{"formula": "trigonal In₂AuCl₃", "sg": "P3̄m1", "xc": "HSEsol", "computed band gap [eV]": 1.76}
{"formula": "Pt₃SeS₅", "case": "ultrathin sheet, +0.75% biaxial strain in its plane", "xc": "RPBE", "computed band gap [eV]": 1.78}
{"formula": "monoclinic BaLaBiCl₈", "sg": "C2", "case": "+2% uniaxial strain along [010]", "xc": "HSE06@PBE", "computed band gap [eV]": 4.43}
{"formula": "anatase TiO2", "sg": "I41/amd", "experimental value": "band gap = 3.2 eV (anatase)", "xc": "LDA", "computed band gap [eV]": 2.05}
{"formula": "trigonal GaAlNP", "sg": "P3m1", "xc": "PW91+SOC", "computed band gap [eV]": 0.00}
{"formula": "WReS2Se2", "case": "sheet", "xc": "PW91", "computed band gap [eV]": 0.26}
{"formula": "hexagonal WReTe₄", "sg": "P6̄m2", "case": "at 4 GPa", "xc": "rev-vdW-DF2", "computed band gap [eV]": 0.00}
{"formula": "MoSnSi", "sg": "P3212", "case": "-3% biaxial strain in the (0001) plane, other dimensions held", "xc": "HSE06@PBE", "computed band gap [eV]": 0.61}
{"formula": "ZnSnO3", "sg": "C2/m", "case": "+0.8% biaxial strain in the (100) plane", "experimental value": "ZnSnO3 (phase not stated): band gap = 3.5 eV (1e+20 carriers per cm³)", "xc": "PBE", "computed band gap [eV]": 0.63}
{"formula": "tetragonal LiFe₂ZnAs₂", "sg": "P4mm", "case": "-1% uniaxial strain along [001]", "xc": "PBEsol", "computed band gap [eV]": 0.00}
{"formula": "hexagonal SrMg₂", "sg": "P6₃/mmc", "xc": "LDA", "computed band gap [eV]": 0.00}
{"formula": "monoclinic Cd₆Se₅Te", "sg": "Cm", "xc": "LDA", "computed band gap [eV]": 0.26}
{"formula": "tetragonal CaMnBi₂", "sg": "P4/nmm", "case": "-3% biaxial strain in the (110) plane, other dimensions held", "experimental value": "unstrained CaMnBi2 (P4/nmm): band gap = 0 eV (a metal, no gap)", "xc": "PBE", "computed band gap [eV]": 0.00}
{"formula": "Ge9Si", "sg": "R3m", "case": "-2% uniaxial strain along [11-20]", "xc": "LDA", "remark": "doubtful: the gap is so narrow that the bands may be crossed or inverted", "computed band gap [eV]": 0.02}
{"formula": "rock-salt cesium fluoride", "case": "at 4 GPa", "experimental value": "CsF (NaCl structure, Fm-3m) at ambient pressure: band gap = 9.8 eV", "xc": "PBEsol", "computed band gap [eV]": 5.38}
{"formula": "ZrHf2C2Si", "sg": "P3m1", "xc": "PBE", "computed band gap [eV]": 0.00}
{"formula": "monoclinic ordered NiGe₀.₅Si₀.₅", "sg": "P2₁", "case": "-1.2% biaxial strain in the (001) plane", "xc": "LDA", "computed band gap [eV]": 0.00}
{"formula": "monoclinic ordered Hf₀.₅Zr₀.₅N", "sg": "C2/m", "case": "+3% uniaxial strain along [001]", "xc": "PBE", "computed band gap [eV]": 0.00}
{"formula": "tetragonal MgTiO₃ (magnesium titanate)", "sg": "P4mm", "experimental value": "MgTiO3 (R-3): band gap = 3.7 eV (298 K)", "xc": "GW (G0W0 from PBE)", "computed band gap [eV]": 4.67}
{"formula": "pyrite-type HAlO₂", "case": "+2.4% uniaxial strain along [001], other dimensions held", "xc": "LDA", "computed band gap [eV]": 5.14}
{"formula": "rhombohedral Ge₃Si₅C₅Sn₃", "sg": "R3m", "case": "+3% biaxial strain in the (0001) plane", "xc": "PBE", "computed band gap [eV]": 0.00}
{"formula": "tetragonal KAlTi₂O₆", "sg": "P4/mmm", "xc": "HSE06", "computed band gap [eV]": 2.28}
{"formula": "Ga8P3As3Sb2", "sg": "Pm", "case": "+5.4% shear strain between [001] and [010]", "xc": "r2SCAN", "computed band gap [eV]": 0.43}
{"formula": "orthorhombic Y₄Al₄Ge₃Si", "sg": "Amm2", "case": "+3% biaxial strain in the (001) plane, other dimensions held", "xc": "PBEsol", "computed band gap [eV]": 0.00}